DFT results

DFT-r2SCAN run on BeHgS2 [Pmc21] (remark: without LO-TO splitting) finished: highest-frequency Γ mode without LO–TO splitting = 569 1/cm
evGW@r2SCAN run on ZrSe2I2 [C2/m] finished: calculated band-gap energy = 2.58 eV
DFT-HSE06 run on La3LuO6 [P3m1] finished: calculated direct band gap = 5.507 eV
DFT-HSE06 run on CdGa4Bi4Se [R3m] finished: V/N = 31.5 Å^3/atom
DFT (LDA) run on ordered Sn0.5Ge0.4Si0.1 [I-4] finished: DOS within ~0.4 eV of E_F = 0.035 states/eV per atom, G_Hill = 38.44 GPa, VRH-averaged elastic modulus E = 94.32 GPa, elastic modulus C11 = 102.0 GPa, elastic modulus C12 = 31.88 GPa, elastic modulus C13 = 38.87 GPa
PBEsol+D3(BJ) run on La2SrSnO6 [R-3] finished: V/N = 15.3 Å^3/atom
DFT-PBEsol run on SrMgAsBr [P4/nmm] finished: elastic modulus C13 = 24.00 GPa, elastic modulus C33 = 46.71 GPa, elastic modulus C44 = 10.95 GPa, VRH Poisson's ratio = 0.308, polycrystalline longitudinal elastic wave velocity v_l = 3.673 km/s, shear sound speed (polycrystalline) = 1.934 km/s
DFT-HSE06 run on TiGa2Al [I-4m2] finished: E_f = -0.44 eV/atom
DFT-PBEsol run on Nb2W3Al [R-3m] (remark: doubtful) finished: orientationally averaged unscreened plasma frequency = 4.254 eV, free-carrier plasma energy in the c direction = 4.120 eV
DFT-r2SCAN run on AgO [P42/mmc] finished: V/N = 14.5 Å^3/atom [measured: AgO (C2/c): volume 13.31 Å³/atom (diffraction)]
SOGGA run on PbSnSSe [R3m], +1.6% biaxial strain in the (0001) plane finished: V/N = 25.9 Å^3/atom
DFT-r2SCAN run on Hf3TaN3 [R3m], in the unit cell of Hf3ZrN3 finished: DOS within ~0.2 eV of E_F = 0.375 states/eV per atom
DFT-HSE06 run on Ti2RuMoN4 [P-6m2] finished: DOS within ~0.2 eV of E_F = 0.403 states/eV per atom
DFT (LDA) run on Mg2MnI6 [C2/m] finished: maximum spin magnetic moment on a single atom = 4.705 μB
r2SCAN+SOC run on Fr2MnCl6 [Fm-3m] finished: maximum spin magnetic moment on a single atom = 3.076 μB, maximum absolute m_orb over all atomic sites = 0.001 μB
DFT-r2SCAN run on InAsS [P21/m] finished: length of lattice vector a = 4.033 Å, lattice parameter b = 3.874 Å, cell length c = 8.520 Å, theoretical density = 5.553 g/cm³, mean NN distance = 2.535 Å, conventional unit-cell parameter β = 94.79 °